Compound  Space group  System  Method  Remark  Result  measured
rhombohedral ordered Zr0.8Hf0.2O2  R-3m  -1% biaxial strain in the (0001) plane  PBEsol  -  volume 11 Å³ per atom  -
As2Se3  -  nanosheet, +2.4% biaxial strain in its plane  HSE06@PBE  -  electron affinity 3.5 eV  -
tetragonal MnFePdNi  P4mm  -  SevenNet-0 (machine-learned potential)  -  volume 13 Å³ per atom  -
tetragonal BaAl2HfO6  P4/mmm  -  PBE  -  mean electron effective mass 0.55 electron masses  -
TaNi2  I4/mmm  -  PBEsol  without LO-TO splitting  highest zone-center phonon frequency 257 cm⁻¹  -
Pb2HfNbO6  P4/mmm  +6.75% shear strain between [110] and [001]  optB88-vdW  -  density of states within about 0.2 eV of the Fermi level 0.302 states/eV per atom  -
rhombohedral Mn2Co4TlGa  R-3m  -  PBEsol  doubtful: it includes the strain energy of another functional's geometry  formation energy 0.1 eV per atom  -
orthorhombic ordered In0.5Al0.5N  Pmn2_1  at 1.5 GPa  PBE  -  volume 13 Å³ per atom  -
trigonal TiMoAlC  P-3m1  at 4 GPa  PET-OMat-S (machine-learned potential)  -  lowest optical phonon at the zone centre (negative if imaginary) 92.12 cm⁻¹  -
Y4Bi3Sb  Pm-3m  -  r2SCAN  without LO-TO splitting  highest zone-center phonon frequency 151 cm⁻¹  -
tetragonal Cd6ZnS7  I-4m2  -1% biaxial strain in the (110) plane  PBE  -  mean electron effective mass 0.15 electron masses  -
cubic TiAl  Pm-3m  on the lattice of ScAl  PBEsol  -  computed band gap 0.0 eV  unstrained TiAl (P4/mmm): band gap 0 eV (metallic, no gap)
orthorhombic ordered Cd0.8Hg0.2S  Imm2  +1% biaxial strain in the (001) plane  PBEsol  without LO-TO splitting  highest zone-center phonon frequency 289 cm⁻¹  -
tetragonal Li2BiNbO6  P4/m  -  r²SCAN+SOC  -  computed smallest direct gap 0.646 eV  -
trigonal PbSi3Ge4  P3m1  -  PBEsol  -  formation energy 0.2 eV per atom  -
tetragonal K2HgO2  I4/mmm  +1% uniaxial strain along [110]  PBEsol  -  mean transverse strain -0.148 %  -
Zr2CTl MAX phase  -  on the lattice of Zr2CSn  PBEsol  -  mean distance to the nearest neighbour 2.483 Å; mean distance from the Tl site to its 12 nearest neighbours 3.221 Å  -
alpha-Zr  P6_3/mmc  +1.5% biaxial strain in the (10-10) plane  r2SCAN  -  density of states within about 0.2 eV of the Fermi level 0.878 states/eV per atom; mean in-plane stress, positive in tension 2.588 GPa  -
chalcopyrite ZnSnAs2  I-42d  -  PBEsol  -  density 5.525 g/cm³; mean distance to the nearest neighbour 2.495 Å; lattice constant a 5.846 Å; lattice constant c 11.75 Å; mean distance from the Sn site to its 4 nearest neighbours 2.625 Å  density 5.53 g/cm³ (298 K, pycnometry), a = 5.851, c = 11.704 Å (chalcopyrite, 298 K)
orthorhombic EuCo2Cd3  Cmcm  -  PBE+U  -  formation energy 0.1 eV per atom  -
monoclinic Na2H3CO4F  P2_1/m  +2% biaxial strain in the (010) plane  vdW-DF-cx  -  mean electron effective mass 0.60 electron masses  -
ZrTaC2  R-3m  -  PBE  -  volume 12 Å³ per atom  -
rock-salt YSe  Fm-3m  -  PBEsol  -  density 6.053 g/cm³; mean distance to the nearest neighbour 2.845 Å; lattice constant a 5.690 Å; mean distance from the Se site to its 6 nearest neighbours 2.845 Å  a = 5.701 Å (powder X-ray diffraction)
cubic Pb2YNbO6  Fm-3m  -  SCAN  -  mean electron effective mass 0.29 electron masses  -
AgAlMo2O8  P2/c  -  r²SCAN+rVV10  doubtful: it includes the strain energy of another functional's geometry  formation energy -2.2 eV per atom  -
monoclinic SnZn2SeTe2  Cm  -  r2SCAN  -  formation energy -0.4 eV per atom  -
t-ZrO2  -  -  rSCAN  doubtful: it includes the strain energy of another functional's geometry  formation energy -3.8 eV per atom  ZrO2 (phase not stated): formation enthalpy -1080 kJ/mol (298 K)
Y2Ru2GeSi  Pmn21  -  PW91  -  computed band gap 0.0 eV  -
α-WO3  P4/nmm  -  rev-vdW-DF2  -  lowest optical phonon at the zone centre (negative if imaginary) -137.7 cm⁻¹  -
orthorhombic ordered Ta0.5Nb0.5P  Imm2  +0.5% biaxial strain in the (001) plane  PBEsol  -  volume 16 Å³ per atom  -
L12 Pd3Au  -  -  PET-OMAD-S (machine-learned potential)  -  bulk modulus 173 GPa  -
orthorhombic ordered Hf0.5Ti0.5C  Pmmn  +2.25% biaxial strain in the (010) plane, other dimensions held  SevenNet-l3i5 (machine-learned potential)  -  energy relative to the unstrained cell 20.89 meV/atom; mean in-plane stress, positive in tension 12.25 GPa  -